Computed values

PET-MAD-S 1.6 (machine-learned potential) run on InCl (space group Fm3̄m, no. 225) finished: V/N = 32.3 Å³ per atom; vs observed: InCl (P213): volume = 29.56 Å³/atom (diffraction)
PBEsol+DMFT run on PtPdTa₆ (space group Pm3̄, no. 200), +1.6% uniaxial strain along [111] finished: calculated band gap = 0.00 eV
MACE-MPA-0 (machine-learned potential) run on RuMn₃V₄ (space group Pmmm, no. 47) finished: G_Hill = 100.6 GPa, VRH Young's modulus = 263.2 GPa, ν_H = 0.308, polycrystalline longitudinal elastic wave velocity v_l = 6.769 km s⁻¹, transverse sound velocity v_t of the polycrystalline aggregate = 3.564 km s⁻¹, elastic Debye temperature θ_D = 513.8 K
DFT (PBEsol) run on Ni₄PdMn (space group F4̄3m, no. 216), spins parallel finished: calculated band gap = 0.00 eV